Computed values

PBE predicts that Zn<sub>2</sub>SSe (space group F-43m) has an average volume per atom of 21.9 Å³ per atom.

r2SCAN predicts that NiCuAl (space group Cm) (+2.4% uniaxial strain along [001]) has a density of electronic states g(E) within roughly 0.2 eV on either side of the Fermi level of 0.486 states/eV per atom.

HSE06@PBE gives MgZnSn<sub>2</sub>O<sub>6</sub> (space group R3) a theoretical bandgap energy of 3.51 eV.

PBEsol gives Ba2SrHf3O9 (space group Pmm2) an average volume per atom of 14.2 Å³ per atom.

PBEsol gives half-Heusler NiZnSb (uniaxial strain ε = +1% along [111]) an average volume per atom of 16.7 Å³ per atom.

WC gives W<sub>3</sub>MoGeSi<sub>7</sub> (space group Cm) a density of electronic states g(E) within roughly 0.4 eV on either side of the Fermi level of 0.142 states/eV per atom.

PBE predicts that SiGe<sub>5</sub>N<sub>8</sub> (space group I-4) (biaxial ε<sub>∥</sub> = +1%, (001) plane) has a theoretical E<sub>g</sub>^dir of 1.915 eV.

PBE+D3(BJ) gives Bi<sub>3</sub>SbSe<sub>3</sub>Te<sub>3</sub> (space group R3m) (shear strain of +3% between the [11-20] and [1-100] directions) a nearest-neighbor distance averaged over all atoms of 2.969 Å, a shortest Bi nearest-neighbour distance of 2.876 Å and a longest Bi–X distance (X = first-shell neighbor) of 3.210 Å.

WC predicts that an atomically thin sheet of SnO (biaxial strain ε<sub>∥</sub> = +1.2%) has an ionization energy of 5.25 eV.

PBE gives HfTi<sub>3</sub>O<sub>8</sub> (space group Pmm2) a theoretical E<sub>g</sub>^dir of 3.039 eV.

SevenNet-l3i5 (machine-learned potential) gives CoGe (space group F-43m) an energy relative to the P213 phase of 641.1 meV/atom.

RPBE predicts that rhombohedral CrFePt2Cd2 (space group R3m) (remark: not the ground state) has a theoretical bandgap energy of 0.00 eV.

PBEsol gives InGa<sub>3</sub>As<sub>4</sub> (space group Pm) an average volume per atom of 24.2 Å³ per atom.

rSCAN predicts that SnSi<sub>3</sub> (space group P3m1) (using the GeSi<sub>3</sub> cell parameters) has a density of electronic states g(E) within roughly 0.2 eV on either side of the Fermi level of 0.081 states/eV per atom.

MACE-MPA-0 (machine-learned potential) gives α-Sn<sub>2</sub>P<sub>2</sub>O<sub>7</sub> (biaxial ε<sub>∥</sub> = -1.5%, (001) plane) an average volume per atom of 16.0 Å³ per atom. When unstrained Sn2P2O7 (P-1) is measured, the volume is 15.19 Å³/atom (293 K, diffraction).

SevenNet-0 (machine-learned potential) gives HfGeO<sub>4</sub> (space group P-4m2) an enthalpy of formation of -2.38 eV/atom.

PET-MAD-S 1.6 (machine-learned potential) gives BaIn<sub>4</sub>Si<sub>3</sub> (space group P4/mmm) (remark: doubtful: it relaxed to a cell whose proportions differ from the given one's by over 8%) an average volume per atom of 25.6 Å³ per atom.

r2SCAN gives CdZnSe2 (space group P-4m2) (+2% biaxial strain in the (001) plane) a directionally averaged hole effective mass (harmonic mean) of 0.264 m₀, a strain energy E<sub>s</sub> of 3.133 meV/atom and a half-trace of the in-plane stress tensor (compression negative) of 1.103 GPa.

PET-OMat-S+D3(BJ) (machine-learned potential) gives NbF<sub>5</sub> (space group I4/m) a B<sub>0</sub> of 22 GPa.

PBEsol gives HfTiN<sub>2</sub> (space group P-6m2) (biaxial ε<sub>∥</sub> = -2%, (10-10) plane) a net magnetic moment μ of 0.14 μB per atom.

LDA gives CoCu (space group P2/m) (remark: doubtful: it includes the strain energy of another functional's geometry) an enthalpy of formation of 0.16 eV/atom.

PBE predicts that Sc<sub>4</sub>Mn<sub>2</sub>In<sub>5</sub> (space group Ibam) has an enthalpy of formation of -0.19 eV/atom.

PET-MAD-S 1.6 (machine-learned potential) gives an atomically thin sheet of GaS (biaxial strain ε<sub>∥</sub> = +4.5%) a strain energy E<sub>s</sub> of 36.89 meV/atom and an avg. in-plane σ<sub>2D</sub> (tension > 0) of 4.194 N/m.

PET-OMat-S (machine-learned potential) gives Mg3NCl3 (space group Pm-3m) an enthalpy of formation of -1.30 eV/atom.